Simulation summary

According to SevenNet-0 (machine-learned potential), HfZrTi2Si4 (Pm, #6) (+3.6% biaxial strain in the (001) plane, other dimensions held) has an energy relative to the unstrained structure of 40.95 meV/atom and a mean in-plane stress σ∥ (positive = tensile) of 10.30 GPa.

According to r²SCAN, RbN2 (I4/mmm, #139) (-1.5% biaxial strain in the (100) plane) has a density of states N(E) averaged over approximately EF ± 0.2 eV of 0.633 states/eV per atom, an average vF of 3.436 10⁵ m/s, an energy relative to the unstrained structure of 1.538 meV/atom and a mean in-plane stress σ∥ (positive = tensile) of -0.741 GPa.

According to PET-MAD-S 1.6 (machine-learned potential), MgGeSSe (R3m, #160) (remark: without LO-TO splitting) has a top zone-centre optical mode of 266 cm^-1.

At the LAK level, MnFeNi6 (P4/mmm) shows a density of states N(E) averaged over approximately EF ± 0.2 eV of 0.342 states/eV per atom, a spin polarization ratio near the Fermi energy of -19.41 % and a max. atomic spin moment ms of 3.713 Bohr magnetons.

At the GGA-PBEsol level, a two-dimensional crystal of indium monosulfide (-2.4% uniaxial strain along a shortest lattice vector) shows an energy relative to the unstrained structure of 3.452 meV/atom and a uniaxial stress (tension positive) of -1.441 N/m.

According to r²SCAN, GaPO4 (I-4) has an atomic volume of 14.9 Å3/atom. Experiment gives GaPO4 (P3121) a volume of 12.60 Å³/atom (173 K, diffraction).

According to GGA-PBEsol, Eu6CdIn (P-6m2, #187) has a formation energy per atom of -0.24 eV/atom.

At the Stillinger-Weber (force field) level, ordered ZnSe0.5S0.5 (P-4m2, #115) (+2% biaxial strain in the (001) plane, other dimensions held) shows an energy relative to the unstrained structure of 9.126 meV/atom and a mean in-plane stress σ∥ (positive = tensile) of 3.291 GPa.

According to TPSS, AlB3N4 (Pmm2, #25) has a computed energy gap of 2.62 eV.

At the GGA-PBE level, 4H-silicon carbide (-0.5% biaxial strain in the (10-10) plane) shows a directionally averaged hole effective mass (harmonic mean) of 0.630 m_0. Experiment gives unstrained SiC (4H, P63mc) a hole mass of 1 m_e (300 K).

According to GGA-PBEsol, TiAl (P-6m2) has a density of states N(E) averaged over approximately EF ± 0.2 eV of 1.284 states/eV per atom and an average vF of 2.908 10⁵ m/s.

According to LDA, a sheet of Sn2Ge2Se5S3 (+1.2% biaxial strain in its plane) (remark: doubtful) has an ionization potential (IP) of 6.32 eV.

At the RPBE level, TiSiC2 (P3m1) shows a directionally averaged hole effective mass (harmonic mean) of 0.327 m_0.

According to B3LYP, ScAlIn2O6 (R3, #146) has a computed energy gap of 4.56 eV.

At the GGA-PBE level, Li2ZnNbO4 (P-6m2, #187) shows a mass density of 4.329 g/cc, an average nearest-neighbor distance of 1.959 Å, an a of 3.508 Å, a cell length c of 8.501 Å and a mean distance between the niobium site and the 5 closest atoms of 1.986 Å.

At the GGA-PBE level, In4Sn (C2/m, #12) (+1.5% biaxial strain in the (001) plane) shows a computed energy gap of 0.00 eV.